Compound, Space group, System, Method, Remark, Result, experiment
tungsten nickel silicide W₆Ni₁₆Si₇, Fm-3m, -, GGA-PBE, -, largest spin moment on one atom 0.000 μB, -
sodium palladium carbide Na₂PdC₂, P-3m1, under an applied pressure of 2.5 GPa, r²SCAN, -, lattice constant a 4.309 Å; lattice constant c 5.226 Å; density 3.486 g/cm³; mean distance to the nearest neighbour 1.915 Å; shortest distance from Na to its first shell of neighbours 2.538 Å; longest distance from Na to its first shell of neighbours 2.538 Å, Na2PdC2 (P-3m1) at ambient pressure: a = 4.464 Å (powder diffraction)
Ru2Pd3Si10, I4/mmm, -, PET-OMat-S (machine-learned potential), without LO-TO splitting, top optical phonon 327 cm⁻¹, -
Sb₂SeTe₂, -, "sheet, biaxial strain ε_∥ = +3%", GGA-PBEsol, doubtful, electron affinity 4.60 eV, -